Computed values

| formula | space group | system | method | remark | volume per atom [Å³ per atom] | experiment |
|---|---|---|---|---|---|---|
| Ba2ZnO3 | #164 | - | PBEsol+D3(BJ) | - | 16.1 | Ba2ZnO3 (C2/c): volume = 17.36 Å³/atom (diffraction) |
| Mo2NbW5 | #65 | - | PET-MAD-S 1.6 (machine-learned potential) | - | 16.1 | - |
| Ag2ZrSe3 | #36 | - | DFT-PBEsol | - | 25.1 | - |
| Au2CuSnTe4 | I-42m | - | hybrid DFT (HSE06) | - | 30.4 | - |
| MgMnCu2N | P4/mmm | - | MACE-MPA-0 (machine-learned potential) | not the ground state | 12.5 | - |
| Ti2HfVN4 | #160 | +1.5% equibiaxial strain in (0001) | DFT (r2SCAN) | - | 10.0 | - |
| Hf3Zr3GaBi2 | #189 | +3% equibiaxial strain in (11-20) | DFT-PBEsol | - | 22.5 | - |
| Fe2Ni12GaGe | #139 | - | DFT-PBEsol | - | 10.8 | - |
| L21 Ni2CuSn | - | - | AM05 | - | 12.9 | volume = 13.05 Å³/atom (diffraction) |
| ScHfGa | #129 | - | DFT (r2SCAN) | - | 20.9 | - |
| VCo4Ga3 | Cmcm | at 10 GPa | DFT-PBEsol | - | 11.0 | - |
| PbO | Fm-3m | - | hybrid DFT (HSE06) | - | 17.6 | PbO (P4/nmm): volume = 19.64 Å³/atom (2 K, diffraction) |